Simulation summary

PrScO3 (Pnma) by DFT (LDA) -> electronic dielectric constant 5.00
indium(I) iodide (InI) (Cmcm, orthorhombic) by r2SCAN0 -> electronic dielectric constant 7.21 [observed: electronic permittivity 7.7]
rock salt rubidium fluoride by PBE0 -> electronic dielectric constant 1.97 [observed: electronic permittivity 1.93 (293 K)]
beta-gallium(II) sulfide, at the r2SCAN+rVV10 geometry by hybrid DFT (HSE06) (remark: on the structure from r²SCAN+rVV10) -> electronic dielectric constant 5.70 [observed: electronic permittivity 7.2 (in the basal plane, at 295 K, by far-infrared transmission, on a single crystal)]